| Compound | Symmetry | System | Method | Result | measured |
|---|---|---|---|---|---|
| Cu$_6$Ir$_3$Pt | #187 | at 2 GPa | PBEsol | cell volume per atom 12.8 A^3/atom | - |
| Al$_7$P$_4$As$_2$Sb | #8 | - | GFN1-xTB (tight binding) | cell volume per atom 21.8 A^3/atom | - |
| antifluorite magnesium stannide | #225 | at 0.5 GPa | PBE | density of states within about 0.2 eV of the Fermi energy 0.077 states/eV per atom | - |
| NaGaTe2 (sodium gallium telluride) | I4/mcm, #140 | constrained to the NaInTe2 lattice | PET-OMAD-S+D3(BJ) (machine-learned potential) | elastic stiffness c44 9.06 GPa; Poisson's ratio from the Hill-averaged bulk and shear moduli 0.283 | - |
| cubic Laves phase MgZn$_2$ | - | started as R32 | PBE | cell volume per atom 16.7 A^3/atom | MgZn2 (P63/mmc): volume 16.23 Å³/atom (diffraction) |
| 3R-molybdenum disulfide | - | +2.25% biaxial strain in the (0001) plane, other dimensions held | GW (G0W0@PBE) | calculated VBM–CBM gap 1.08 eV | - |
| half-Heusler ScPdSb | - | +1.5% biaxial strain in the (110) plane | GW (G0W0@PBE) | calculated VBM–CBM gap 0.31 eV | unstrained ScPdSb (F-43m): band gap 0.23 eV |
| TiSe$_2$ (titanium diselenide) | #137 | - | LDA | cell volume per atom 20.1 A^3/atom | TiSe2 (P-3m1): volume 21.60 Å³/atom (diffraction) |
| CoPb | Pm-3m | on the lattice of CoSn | PET-OMat-S (machine-learned potential) | isotropic shear modulus μ (Hill approximation) 21.34 GPa; Hill Young's modulus E$_H$ 61.14 GPa; elastic stiffness c11 206.2 GPa; elastic stiffness c12 124.5 GPa; elastic stiffness c44 13.38 GPa; Poisson's ratio from the Hill-averaged bulk and shear moduli 0.433 | - |
| CdHg$_2$Se$_3$ | #44 | - | RPBE | wavenumber of the lowest-lying optical phonon at the Brillouin zone centre (negative if imaginary) 31.24 cm-1 | - |
| pyrochlore lanthanum dititanate | - | +0.5% uniaxial strain along [110] | r2SCAN | cell volume per atom 12.9 A^3/atom | unstrained La2Ti2O7 (P21): volume 12.65 Å³/atom (diffraction) |
| YTaSe4 | C2/c | - | SevenNet-l3i5 (machine-learned potential) | cell volume per atom 25.4 A^3/atom | - |
| orthorhombic tungsten diphosphide | - | +2.4% biaxial strain in the (001) plane | PET-MAD-S 1.6 (machine-learned potential) | elastic strain energy 19.03 meV/atom; average in-plane stress (σ$_{xx}$ + σ$_{yy}$)/2 (tensile > 0) 8.454 GPa | - |
| Sc$_2$TaVO$_8$ | #82 | +3% biaxial strain in the (001) plane, other dimensions held | r2SCAN | average in-plane stress (σ$_{xx}$ + σ$_{yy}$)/2 (tensile > 0) 11.79 GPa | - |
| AgCuBr$_2$ | #166 | - | GFN1-xTB (tight binding) | wavenumber of the lowest-lying optical phonon at the Brillouin zone centre (negative if imaginary) 50.67 cm-1 | - |
| TaSiC$_2$ | #186 | at 5 GPa | PBEsol | cell volume per atom 11.9 A^3/atom | - |